DFT results

cubic pyrochlore bismuth pyrotitanate; r2SCAN meta-GGA; density ρ: 7.529 g/cm3; mean nearest-neighbour distance: 2.050 Å; cell length a: 10.34 Å; average nearest-neighbor distance at the 8-coordinate Bi site: 2.495 Å [expt.: a = 10.38 Å (295 K, time-of-flight neutron powder diffraction)]
TiWAlC [P-6m2, hexagonal], P-6m2 order with 33% unlike pairs; DFT-LDA; density ρ: 8.661 g/cm3; mean nearest-neighbour distance: 2.254 Å
SrCaW2S6 [P4/mmm, tetragonal]; DFT (PBEsol); density ρ: 5.523 g/cm3; mean nearest-neighbour distance: 2.517 Å; cell length a: 4.698 Å; cell length c: 9.367 Å; average nearest-neighbor distance at the 2-coordinate S site: 2.352 Å
Fe3Pd2 [I4/mmm, tetragonal]; DFT (PBEsol); density ρ: 9.912 g/cm3; mean nearest-neighbour distance: 2.487 Å; cell length a: 2.835 Å; cell length c: 15.86 Å; average nearest-neighbor distance at the 8-coordinate Pd site: 2.685 Å
ZnPbPAs [I212121, orthorhombic]; DFT (PBE); density ρ: 6.008 g/cm3; mean nearest-neighbour distance: 2.494 Å; cell length a: 5.888 Å; lattice parameter b: 5.919 Å; cell length c: 12.01 Å; average nearest-neighbor distance at the 4-coordinate Pb site: 2.706 Å
CoIn3 [P42/mnm, tetragonal]; DFT (PBE); density ρ: 7.943 g/cm3; mean nearest-neighbour distance: 2.620 Å; cell length a: 6.874 Å; cell length c: 7.139 Å; first-shell ⟨d⟩ at the In site: 2.924 Å [expt.: a = 6.828, c = 7.091 Å (single crystal, single-crystal XRD)]
SbBN2 [P-3m1, trigonal]; rev-vdW-DF2; density ρ: 4.728 g/cm3; mean nearest-neighbour distance: 1.840 Å; cell length a: 2.859 Å; cell length c: 15.94 Å; average nearest-neighbor distance at the 3-coordinate Sb site: 2.030 Å
Pd4PtGe [P-6m2, hexagonal]; r2SCAN meta-GGA; density ρ: 12.64 g/cm3; mean nearest-neighbour distance: 2.597 Å; cell length a: 4.408 Å; cell length c: 5.411 Å; first-shell ⟨d⟩ at the Pd site: 2.813 Å
Mo3O5Se4 [Amm2, orthorhombic]; rev-vdW-DF2; density ρ: 4.482 g/cm3; mean nearest-neighbour distance: 2.010 Å; cell length a: 3.228 Å; lattice parameter b: 7.405 Å; cell length c: 21.19 Å; first-shell ⟨d⟩ at the Mo site: 1.845 Å
rocksalt barium sulfide; DFT (PBEsol); density ρ: 4.369 g/cm3; mean nearest-neighbour distance: 3.181 Å; cell length a: 6.362 Å; average nearest-neighbor distance at the 6-coordinate S site: 3.181 Å [expt.: density = 4.25 g/cm³ (given as specific gravity), a = 6.385 Å (NaCl type)]
MnSi (manganese monosilicide) [P63/mmc, hexagonal]; DFT (PBE); density ρ: 4.030 g/cm3; mean nearest-neighbour distance: 2.310 Å; cell length a: 4.135 Å; cell length c: 4.621 Å; shortest Mn nearest-neighbor distance: 2.310 Å [expt.: MnSi (cubic, P213): density = 5.98 g/cm³]
RhCd [P63/mmc]; DFT (PBEsol); density ρ: 9.177 g/cm3; mean nearest-neighbour distance: 2.591 Å; cell length a: 4.318 Å; cell length c: 4.826 Å; average nearest-neighbor distance at the 6-coordinate Cd site: 2.770 Å
AgBGe [P63/mmc, hexagonal]; DFT (PBEsol); density ρ: 7.191 g/cm3; mean nearest-neighbour distance: 2.319 Å; cell length a: 3.521 Å; cell length c: 8.231 Å; average nearest-neighbor distance at the 3-coordinate Ge site: 2.033 Å
Mg3ZnO4 [Pm-3m, cubic]; DFT-LDA; density ρ: 4.606 g/cm3; mean nearest-neighbour distance: 2.089 Å; cell length a: 4.178 Å; shortest Zn nearest-neighbor distance: 2.089 Å
B3 beryllium telluride; DFT (PBE); density ρ: 4.993 g/cm3; mean nearest-neighbour distance: 2.453 Å; cell length a: 5.664 Å; average nearest-neighbor distance at the 4-coordinate Te site: 2.453 Å [expt.: density = 5.09 g/cm³ (zincblende, calculated density), a = 5.627 Å (zincblende)]
Fe3GaP [Pm-3m]; DFT (PBEsol); density ρ: 6.461 g/cm3; mean nearest-neighbour distance: 2.220 Å; cell length a: 4.100 Å; average nearest-neighbor distance at the 6-coordinate P site: 2.050 Å
InGaO2 [P4mm, tetragonal]; rev-vdW-DF2; density ρ: 5.518 g/cm3; mean nearest-neighbour distance: 2.044 Å; cell length a: 3.720 Å; cell length c: 4.710 Å; average nearest-neighbor distance at the 4-coordinate In site: 2.300 Å
TaTi3N4 [Pmm2, orthorhombic]; DFT (PBEsol); density ρ: 8.016 g/cm3; mean nearest-neighbour distance: 2.146 Å; cell length a: 2.891 Å; lattice parameter b: 5.455 Å; cell length c: 5.000 Å; average nearest-neighbor distance at the 6-coordinate Ti site: 2.151 Å
Cs3RbLi2In2Br12 [R3m, rhombohedral]; r2SCAN meta-GGA; density ρ: 4.251 g/cm3; mean nearest-neighbour distance: 2.925 Å; cell length a: 7.704 Å; cell length c: 38.45 Å; average nearest-neighbor distance at the 2-coordinate Br site: 2.717 Å
Mg5S2SeTe2 [I-4m2, tetragonal]; DFT (PBE); density ρ: 3.089 g/cm3; mean nearest-neighbour distance: 2.599 Å; cell length a: 4.323 Å; cell length c: 29.91 Å; average nearest-neighbor distance at the 4-coordinate Mg site: 2.634 Å
TiCo [Pm-3m, cubic]; DFT (PBEsol); density ρ: 6.995 g/cm3; mean nearest-neighbour distance: 2.544 Å; cell length a: 2.938 Å; average nearest-neighbor distance at the 8-coordinate Ti site: 2.544 Å [expt.: a = 3 Å (cP2)]
SiTi [I-4m2, tetragonal]; r2SCAN meta-GGA; density ρ: 3.962 g/cm3; mean nearest-neighbour distance: 2.513 Å; cell length a: 4.838 Å; cell length c: 2.720 Å; average nearest-neighbor distance at the 6-coordinate Ti site: 2.582 Å [expt.: SiTi (FeB type, Pnma): density = 4.34 g/cm³]
BaSeO3 (barium selenite) [P21/m, monoclinic]; DFT (PBEsol); density ρ: 5.153 g/cm3; mean nearest-neighbour distance: 1.918 Å; cell length a: 4.651 Å; lattice parameter b: 5.636 Å; cell length c: 6.797 Å; ∠(a, c) of the conventional cell: 107.0 degrees [expt.: a = 4.677, b = 5.645, c = 6.851 Å (single crystal, single-crystal X-ray diffraction, on the paper's own axes)]
NbReTe4 [P-6m2, hexagonal]; rev-vdW-DF2; density ρ: 8.431 g/cm3; mean nearest-neighbour distance: 2.753 Å; cell length a: 3.654 Å; cell length c: 13.45 Å; average nearest-neighbor distance at the 6-coordinate Nb site: 2.798 Å